DFT results

NiAs-type CrSb (space group P63/mmc)
functional: PBE
lattice constant a: 4.022 Å
lattice constant c: 5.879 Å
density: 7.008 g/cm³
mean distance to the nearest neighbour: 2.748 Å
shortest distance between two atoms: 2.748 Å
expt.: a = 4.11, c = 5.46 Å (NiAs type), density = 7.11 g/cm³ (hexagonal, 298 K)

Na3GdBr6 (space group R3)
functional: PBE
lattice constant a: 7.462 Å
lattice constant c: 20.20 Å

calcium magnesium silicide (space group Pnma, no. 62)
functional: PBEsol
lattice constant a: 7.392 Å
lattice constant b: 4.401 Å
lattice constant c: 8.236 Å
density: 2.292 g/cm³
mean distance to the nearest neighbour: 2.838 Å
shortest distance between two atoms: 2.723 Å
expt.: a = 7.475, b = 4.427, c = 8.315 Å (296 K, diffraction, on the paper's own axes)

Ti9WGe6 (space group Amm2), Al substituting for Ge (site 2 of 4), 1 in 12
functional: PBE
lattice constant a: 5.184 Å
lattice constant b: 12.96 Å
lattice constant c: 7.670 Å
mean distance from the doped site to its 11 nearest neighbours: 2.753 Å
change in volume per atom: 0.306 %

Rb2Hg7 (space group P-3m1), Ba substituting for Rb, 25% Ba
functional: PBEsol
lattice constant a: 6.840 Å
lattice constant c: 6.394 Å
mean distance from the doped site to its 18 nearest neighbours: 3.824 Å
change in volume per atom: -1.362 %

BaSrSi$_{4}$ (space group P2/m, no. 10)
functional: PBEsol
lattice constant a: 5.130 Å
lattice constant b: 4.007 Å
lattice constant c: 6.947 Å

zinc-blende InP (space group F-43m)
functional: PBEsol
lattice constant a: 5.879 Å
density: 4.766 g/cm³
mean distance to the nearest neighbour: 2.546 Å
shortest distance between two atoms: 2.546 Å
expt.: a = 5.86 Å (cubic), density = 4.78 g/cm³ (zincblende)

Fe$_{2}$InSb (space group P$\bar{6}$m2, no. 187), P$_\text{Sb}$ (6-fold site), 16.7% P doping
functional: PBEsol
lattice constant a: 5.174 Å
lattice constant c: 8.797 Å
mean distance from the doped site to its 6 nearest neighbours: 2.587 Å
change in volume per atom: -1.803 %

YSc$_{2}$InN$_{4}$ (space group I$\bar{4}$m2, no. 119), Zr$_\text{Y}$, 1 out of 4
functional: PBEsol
lattice constant a: 4.602 Å
lattice constant c: 9.217 Å
mean distance from the doped site to its 6 nearest neighbours: 2.248 Å
change in volume per atom: -1.394 %

MgZn$_{2}$S$_{3}$ (space group R3m, no. 160)
functional: PBEsol
lattice constant a: 3.851 Å
lattice constant c: 28.45 Å

Al4PAsSb2 (space group R3m)
functional: PBE
lattice constant a: 4.190 Å
lattice constant c: 41.13 Å
density: 3.643 g/cm³
mean distance to the nearest neighbour: 2.516 Å
shortest distance between two atoms: 2.390 Å

Hf$_{2}$SSe$_{2}$Te (space group P3m1, no. 156), (0001) biaxial strain ε$_{∥}$ = +1.2%, ordered-cell indexing
functional: PBE+D3(BJ)
lattice constant a: 3.755 Å
lattice constant c: 12.27 Å